First-principles data

- Cl4 Hg1 Ti2 (C2/m), 1.5 GPa: HISS+SOC calculated bandgap energy 0.5 eV
- Ga4 N3 P1 (P-43m): r²SCAN formation enthalpy -0.4 eV/atom
- Bi1 I3 Zn3 (Pm), at the lattice parameters of Zn3SbI3: r²SCAN (remark: without LO-TO splitting) highest-frequency Γ mode without LO–TO splitting 221 cm⁻¹
- Mg1 Te1 (R3m): mBEEF volume 34 Å3/atom [measured: Mg1 Te1 (P63mc): volume 32.42 Å³/atom (diffraction)]
- N3 Nb2 Ti1 (P63mc): r²SCAN formation enthalpy -1.1 eV/atom
- Ti2TaRh3 (P4/mmm): HSEsol volume 15 Å3/atom
- Si5C2Ge2Sn (R3m): r²SCAN formation enthalpy 0.5 eV/atom
- Te1 Zn1, uniaxial [001] strain of -1.2%: PBEsol on HSE06 bands+SOC electron mobility averaged over all directions at 300 K 1243 cm²/Vs, μn (∥ stress, 300 K) 1235 cm²/Vs, electron mobility μe at 300 K averaged over directions normal to the stress axis 1247 cm²/Vs, orientation-averaged mobility of holes at 300 K 160.0 cm²/Vs, hole mobility along the stress direction at 300 K 183.2 cm²/Vs, average hole mobility perpendicular to the stress at 300 K 148.4 cm²/Vs [measured: unstrained Te1 Zn1 (zinc blende, F-43m): hole mobility 100 cm²/(V s) (approximate); unstrained Te1 Zn1 (zincblende, F-43m): electron mobility 340 cm²/(V s) (300 K)]
- Rh2ZnB2 (I4/mmm): r²SCAN formation enthalpy -0.4 eV/atom
- Ge1 H6 Rb2 Si1 (Pm): HSE formation enthalpy -0.1 eV/atom
- SrAgSCl (P4/nmm): GGA-PBEsol (remark: without LO-TO splitting) highest-frequency Γ mode without LO–TO splitting 269 cm⁻¹
- NbF4 (I4/mmm): r2SCAN+rVV10 N(E) within ~0.4 eV of EF 0.527 states/eV per atom, highest phonon frequency at q = 0 for the cell used in the calculation 643.6 cm⁻¹
- LaScS3 (Cmcm): GGA-PBEsol (remark: doubtful) ⟨ε∞⟩ 8.805, mean long-wavelength refractive index 2.967
- In2 Rh1 (P4/mmm): GGA-PBEsol density ρ 8.872 g cm⁻³, average nearest-neighbor distance 2.727 Å, cell parameter a 4.561 Å, lattice constant c 2.991 Å, shortest interatomic distance involving Rh 2.727 Å
- LiBaSb (P-6m2): PET-MAD-S 1.6 (machine-learned potential) formation enthalpy -1.1 eV/atom
- Al1 B1 N2 (P3m1), 5 GPa: PET-OMat-S (machine-learned potential) volume 8 Å3/atom
- Ta3 W2 Zr1 (P4/mmm): HSE12 N(E) within ~0.2 eV of EF 0.716 states/eV per atom
- Pb2 Si3 Sn3 (P3m1), +1% isotropic strain within the (10-10) plane: optPBE-vdW (remark: doubtful: the k-mesh, or the interpolation on it, may be too coarse; without LO-TO splitting) highest-frequency Γ mode without LO–TO splitting 292 cm⁻¹
- ScHf2N (Cmmm): HSE (remark: without LO-TO splitting) highest-frequency Γ mode without LO–TO splitting 600 cm⁻¹
- LiYRhP (F-43m): r²SCAN conduction-band effective mass 0.35 m_0
- Al4 Ta1 Ti3 (C2/m): EAM (force field) (remark: without LO-TO splitting) highest-frequency Γ mode without LO–TO splitting 296 cm⁻¹
- Al2 In1 P3 (Immm): r²SCAN N(E) within ~0.2 eV of EF 0.391 states/eV per atom
- Bi1 In1 (P4/nmm): r²SCAN (remark: doubtful: it relaxed to a cell whose proportions differ from the given one's by over 8%) N(E) within ~0.4 eV of EF 0.285 states/eV per atom
- Bi1 Br1 O2 Pb1 (I4mm): HSE12s calculated Eg^dir 2.981 eV [measured: Bi1 Br1 O2 Pb1 (I4/mmm): band gap 2.47 eV]
- Sn1 Te4 Zr1 (I-4): r²SCAN density ρ 4.949 g cm⁻³, average nearest-neighbor distance 2.768 Å, cell parameter a 6.407 Å, lattice constant c 11.77 Å, average nearest-neighbor distance at the 4-coordinate Zr site 2.765 Å
- At2 Pb1 (P63mc), +2.4% [11-20] uniaxial strain, lateral dimensions fixed: CAM-B3LYP calculated Eg^dir 4.589 eV
- ζ′-Au5Sn, 20 GPa: GGA-PBEsol N(E) within ~0.2 eV of EF 0.240 states/eV per atom
- MgSiO3 (R3c): rigid-ion Morse (force field) isotropic shear modulus μ (Hill approximation) 93.39 GPa, E_Hill 243.7 GPa, c11 423.3 GPa, c12 174.7 GPa, c13 97.68 GPa, c33 324.1 GPa [measured: MgSiO3 (enstatite, orthorhombic pyroxene): shear modulus 75.7 GPa (298 K, isotropic average); MgSiO3 (phase not stated): Young's modulus 90 GPa (ceramic)]
- Bi1 Ga4 N1 P2 (Pmm2): r²SCAN volume 20 Å3/atom
- CaAuHg3 (I4mm): PET-OMat-S (machine-learned potential) volume 26 Å3/atom
- Cl1 Sc1 Se1 (F-43m): GGA-PBEsol volume 22 Å3/atom
- Cu1 Sr1 (R-3m): HSE lowest zone-center optical phonon frequency (negative if imaginary) 68.39 cm⁻¹